Computed values

1. HfV₃N₄ in P4/mmm, #123: PBE N(E) within ~0.2 eV of EF 0.852 states/eV per atom
2. HfTaC₂ in P4/nmm, #129: WC N(E) within ~0.2 eV of EF 0.262 states/eV per atom
3. NiAs-type SnCu in P6₃/mmc, #194, at 6 GPa: vdW-DF-cx N(E) within ~0.2 eV of EF 0.298 states/eV per atom, average electron speed at the Fermi level 11.73 10⁵ m/s
4. SbAl₂P₂As in P3m1, #156: rSCAN N(E) within ~0.2 eV of EF 0.235 states/eV per atom
5. A15 V3Au in Pm-3n: LDA N(E) within ~0.2 eV of EF 1.765 states/eV per atom
6. body-centered cubic sodium, at 2 GPa: PW91 N(E) within ~0.2 eV of EF 0.415 states/eV per atom, average electron speed at the Fermi level 11.10 10⁵ m/s, direction-averaged Drude plasma frequency 6.552 eV, direction-averaged ρλ 12.37 10⁻¹⁶ Ω m² [measured: Na (bcc, Im-3m) at ambient pressure: plasma energy = 5.71 eV (optical)]
7. Pt2Al3 in P-3m1, at 20 GPa: r2SCAN N(E) within ~0.2 eV of EF 0.156 states/eV per atom, direction-averaged Drude plasma frequency 5.801 eV, bare in-plane plasma frequency ωp,ab 6.347 eV, free-carrier plasma energy in the c direction 4.516 eV, direction-averaged ρλ 16.22 10⁻¹⁶ Ω m², ρλ figure of merit for basal-plane transport 13.52 10⁻¹⁶ Ω m²
8. rock-salt tantalum carbide in Fm3̄m, #225: PBEsol N(E) within ~0.2 eV of EF 0.312 states/eV per atom, average electron speed at the Fermi level 9.621 10⁵ m/s, Voigt–Reuss–Hill shear modulus 232.8 GPa, Hill-averaged Young's modulus 570.8 GPa, elastic constant C11 782.0 GPa, elastic constant C12 130.1 GPa [measured: shear modulus = 220 GPa (B1, 300 K), Young's modulus = 560 GPa, C11 = 550 GPa (B1, single crystal, neutron data), C12 = 150 GPa (B1, single crystal, neutron data)]
9. L12 trinickel silicide: LDA (remark: doubtful) N(E) within ~0.2 eV of EF 0.441 states/eV per atom
10. NbSiAs in P4/nmm, #129: LDA N(E) within ~0.2 eV of EF 0.196 states/eV per atom
11. Zr₃Sn in Pm3̄n, #223, on the lattice of Nb3Sn: PBE N(E) within ~0.2 eV of EF 1.219 states/eV per atom
12. NbRuSi in F4̄3m, #216: r2SCAN N(E) within ~0.2 eV of EF 1.173 states/eV per atom, average electron speed at the Fermi level 3.232 10⁵ m/s, Voigt–Reuss–Hill shear modulus 55.80 GPa, Hill-averaged Young's modulus 152.8 GPa, elastic constant C11 250.0 GPa, elastic constant C12 167.8 GPa
13. dicalcium nitride in R3̄m, #166, at 2 GPa: WC N(E) within ~0.2 eV of EF 0.309 states/eV per atom, average electron speed at the Fermi level 4.429 10⁵ m/s
14. B2 cobalt aluminide in Pm3̄m, #221, -1% uniaxial strain along [001]: r2SCAN N(E) within ~0.2 eV of EF 0.346 states/eV per atom, direction-averaged Drude plasma frequency 3.823 eV, bare in-plane plasma frequency ωp,ab 3.841 eV, free-carrier plasma energy in the c direction 3.788 eV, direction-averaged ρλ 19.48 10⁻¹⁶ Ω m², ρλ figure of merit for basal-plane transport 18.93 10⁻¹⁶ Ω m²
15. rock-salt yttrium monosulfide: LDA N(E) within ~0.2 eV of EF 0.427 states/eV per atom, average electron speed at the Fermi level 9.226 10⁵ m/s, direction-averaged Drude plasma frequency 7.085 eV, direction-averaged ρλ 9.516 10⁻¹⁶ Ω m²
16. TiPtCoAl in P4mm, #99: r2SCAN N(E) within ~0.2 eV of EF 0.764 states/eV per atom, average electron speed at the Fermi level 3.221 10⁵ m/s, direction-averaged Drude plasma frequency 4.283 eV, bare in-plane plasma frequency ωp,ab 4.940 eV, free-carrier plasma energy in the c direction 2.497 eV, direction-averaged ρλ 10.20 10⁻¹⁶ Ω m²
17. Hf₃VN₄ in Pm3̄m, #221: PBEsol (remark: not the ground state) N(E) within ~0.2 eV of EF 0.452 states/eV per atom, near-EF spin polarization 26.26 %, Voigt–Reuss–Hill shear modulus 173.5 GPa, Hill-averaged Young's modulus 429.4 GPa, elastic constant C11 624.0 GPa, elastic constant C12 96.94 GPa
18. hcp magnesium: LDA N(E) within ~0.2 eV of EF 0.397 states/eV per atom, average electron speed at the Fermi level 9.283 10⁵ m/s
19. AuCuSn₂ in P3̄m1, #164: PBEsol N(E) within ~0.2 eV of EF 0.321 states/eV per atom, average electron speed at the Fermi level 11.32 10⁵ m/s, Voigt–Reuss–Hill shear modulus 31.94 GPa, Hill-averaged Young's modulus 85.96 GPa, elastic constant C11 122.5 GPa, elastic constant C12 82.53 GPa
20. B2 ScRu, +0.5% biaxial strain in the (001) plane: LDA N(E) within ~0.2 eV of EF 0.870 states/eV per atom, average electron speed at the Fermi level 5.432 10⁵ m/s, direction-averaged Drude plasma frequency 7.625 eV, bare in-plane plasma frequency ωp,ab 7.604 eV, free-carrier plasma energy in the c direction 7.668 eV, direction-averaged ρλ 6.202 10⁻¹⁶ Ω m²
21. α-Ti in P63/mmc, +0.8% biaxial strain in the (0001) plane: PBEsol N(E) within ~0.2 eV of EF 1.068 states/eV per atom, average electron speed at the Fermi level 2.747 10⁵ m/s, direction-averaged Drude plasma frequency 3.961 eV, bare in-plane plasma frequency ωp,ab 3.975 eV, free-carrier plasma energy in the c direction 3.932 eV, direction-averaged ρλ 11.33 10⁻¹⁶ Ω m² [measured: unstrained Ti (P63/mmc): plasma energy = 2.52 eV (Drude fit by eye to infrared optical constants)]
22. NbRu2Al in Fm-3m: r2SCAN N(E) within ~0.2 eV of EF 0.040 states/eV per atom
23. CrB-type scandium monosilicide: RPBE N(E) within ~0.2 eV of EF 0.534 states/eV per atom, average electron speed at the Fermi level 4.216 10⁵ m/s
24. TiMo in Pm3̄m, #221: PBE N(E) within ~0.2 eV of EF 1.680 states/eV per atom, average electron speed at the Fermi level 4.282 10⁵ m/s